Simulation summary

Task: estimate the vdW-DF2 result for CsPbCO3F (P-6m2).
Answer: calculated VBM–CBM gap 3.45 eV
When it is measured, the band gap is 4.15 eV.

Task: estimate the r2SCAN+SOC result for purple plague (AuAl2) (Fm-3m) (+2.4% biaxial strain in the (001) plane, other dimensions held).
Answer: electronic DOS in a window of about ±0.2 eV centered on the Fermi energy 0.294 states/eV per atom and average Fermi velocity 10.57 10⁵ m/s

Q: What does HSE06 give for YPd (Cmcm) (remark: without LO-TO splitting)?
A: The maximum zone-center phonon frequency (no LO-TO splitting) is 167 cm⁻¹.

Q: What does PET-OMAD-S (machine-learned potential) give for InGa5BN7 (R3m)?
A: The lowest optical phonon frequency at Γ (imaginary shown as negative) is 51.99 cm⁻¹.

Task: estimate the r2SCAN-L result for W3Cr5 (P4/mmm).
Answer: calculated VBM–CBM gap 0.00 eV

Task: estimate the r2SCAN+D3(BJ) result for ZnN6 (P21/c) (+0.75% uniaxial strain along [010]).
Answer: strain energy 0.041 meV/atom and uniaxial stress (tension positive) 0.145 GPa

Task: estimate the HSE06 result for MgCdSe2 (I-42d).
Answer: V/N 27.6 Å³ per atom

Q: What does PBEsol give for cubic magnesium fluorozirconate (remark: without LO-TO splitting)?
A: The maximum zone-center phonon frequency (no LO-TO splitting) is 646 cm⁻¹.

Q: What does HSE12+SOC give for Ir7Cu (Fm-3m) (remark: doubtful)?
A: The electronic DOS in a window of about ±0.2 eV centered on the Fermi energy is 0.648 states/eV per atom.

Task: estimate the r2SCAN result for Hf2TiN3 (Immm).
Answer: V/N 11.0 Å³ per atom

Q: What does optB88-vdW give for Ni3SnN (Pm-3m) (under biaxial strain of +3% in the (111) plane) (remark: without LO-TO splitting)?
A: The maximum zone-center phonon frequency (no LO-TO splitting) is 449 cm⁻¹.

Task: estimate the r2SCAN result for ZrMo2VSi4 (Pmm2).
Answer: ρ 6.164 g/cc, nearest-neighbor distance averaged over all atoms 2.570 Å, a 3.163 Å, b 7.924 Å, lattice constant c 4.798 Å and Zr-site bond length averaged over the 12 nearest neighbours 2.853 Å

Q: What does HSE06 give for Hf2WAl3 (R-3m)?
A: The E_f is -0.40 eV/atom.

Task: estimate the r2SCANh+SOC result for Ba4N2HBr (R-3m) (under biaxial strain of +0.75% in the (0001) plane).
Answer: calculated VBM–CBM gap 1.92 eV

Q: What does r2SCAN give for MgSc2GeO6 (P-3m1) (-1.6% biaxial strain in the (0001) plane)?
A: The strain energy is 4.202 meV/atom and the mean in-plane stress σ_∥ (positive = tensile) is -3.629 GPa.

Task: estimate the PBEsol+D3 result for Au2MgSiSe2Te2 (C2).
Answer: electron band mass 0.38 m₀

Q: What does QSGW give for GaAlN2 (P-4m2) (+0.8% biaxial strain in the (001) plane) (remark: doubtful: the differences between the cells may be largely numerical noise or rounding)?
A: The calculated VBM–CBM gap is 4.90 eV.

Task: estimate the r2SCAN result for SrGeO2 (Pmmn).
Answer: calculated lowest direct bandgap 2.208 eV

Q: What does r2SCAN give for La2CuPS5 (Ima2) (remark: doubtful)?
A: The harmonic mean of the directional hole effective masses is 1.887 m₀.

Q: What does r2SCAN give for HfAg2 (P4/nmm) (at 7.5 GPa)?
A: The electronic DOS in a window of about ±0.2 eV centered on the Fermi energy is 0.328 states/eV per atom.

Q: What does r2SCAN give for NaAg3ZrS4 (P-43m)?
A: The static k value is 6.8.

Task: estimate the PBEsol result for PtSnS (Pca21).
Answer: calculated VBM–CBM gap 0.49 eV

Q: What does PBEsol give for Ba2Mn4PbGe3 (Amm2)?
A: The mean Pb–neighbor distance (4 nearest neighbors) is 2.653 Å.

Task: estimate the r2SCAN-L result for Mg2Cd2Zn2Se5S (C2) (remark: doubtful: it includes the strain energy of another functional's geometry).
Answer: E_f -0.97 eV/atom